First-principles data

DFT (PBEsol) run on MnZn3SeTe3 in Amm2, orthorhombic, at 2 GPa finished: magnetization M = 0.62 μB/atom
DFT (PBEsol) run on Fe2Co in I4/mmm (remark: not the ground state; doubtful) finished: magnetization M = 1.53 μB/atom
DFT-LDA run on α-La2S3, +0.5% biaxial strain in the (001) plane finished: longest La bond length in the first coordination shell = 3.093 Å, lattice strain perpendicular to the (001) planes = -0.436 %
DFT (PBEsol) run on MgCdSn2O6 in R3, rhombohedral, +0.75% biaxial strain in the (10-10) plane finished: computed band gap = 1.67 eV
SevenNet-0 (machine-learned potential) run on SrPbO3 in Pm-3m finished: θD from the mean sound velocity = 378.0 K
MACE-MPA-0 (machine-learned potential) run on marcasite-type FeP2, +4.5% biaxial strain in the (001) plane (remark: without LO-TO splitting) finished: ω_max(Γ) = 362 cm⁻¹
HSE06@PBE run on GaN, +0.5% uniaxial strain along [11-20] finished: computed band gap = 3.18 eV; vs experiment: unstrained GaN (wurtzite, P63mc): band gap 3.5 eV
r2SCAN meta-GGA run on CsCaBr3 in P63/mmc finished: effective mass of electrons = 0.71 m₀
PBE+D3(BJ) run on Mo2VReS8 in Pmm2, orthorhombic, +3% biaxial strain in the (010) plane finished: atomic volume = 17.5 Å^3/atom
optB86b-vdW run on Cs2MoNaF6 in Fm-3m, cubic finished: magnetization M = 0.30 μB/atom
MACE-MPA-0+D3(BJ) (machine-learned potential) run on Mg2CdZnO4 in P3m1, trigonal, P3m1 order with 10% unlike pairs finished: atomic volume = 13.0 Å^3/atom
PET-OMAD-S (machine-learned potential) run on In2Ga3BN6 in P3m1, trigonal finished: lowest q = 0 optical phonon frequency ν_opt (minus sign if imaginary) = -73.85 cm⁻¹